Calculations on the (0 0 1) facet of Pt3Ge2Si2 (C2/m) (d_slab = 14.9 Å) with PBEsol yield a mean density of states in a window of roughly ±0.2 eV centred on EF of 0.394 states/eV per atom. With LAK, we obtain for Sb2SeTe2 (P-1) a hole effective mass mh* harmonically averaged over directions of 0.096 m₀. With r2SCAN+rVV10, we obtain for VNbO4 (P2/c) a largest atomic spin magnetic moment of 1.609 μ_B. Calculations on ordered FeCo2Si0.5Ge1.5 (Pmm2) with OFR2 (remark: doubtful: it includes the strain energy of another functional's geometry) yield a ΔEf of -0.22 eV per atom. With PBEsol, we obtain for a neutral vacant fluorine site in NbGaF6 (P312) (24-atom cell, chemical potentials of the pure elements) an E_f of 4.92 eV. With HSE06, we obtain for the (100) surface of Cu2GeSe3 (Cmc21) (11.7 Å film) a computed Eg of 1.37 eV. Measurements on bulk Cu2GeSe3 (Imm2) find a band gap of 0.78 eV. Calculations on Rh substituting for Al in Pt3Al (P4/mbm) (1 in 8) with rev-vdW-DF2 yield a mean density of states in a window of roughly ±0.4 eV centred on EF of 0.798 states/eV per atom. With HSE06, we obtain for a neutral vacant selenium site (next to 2 Cu) in a sheet of Cu2Sb2Se5 (36-atom supercell) a mean density of states in a window of roughly ±0.4 eV centred on EF of 0.386 states/eV per atom.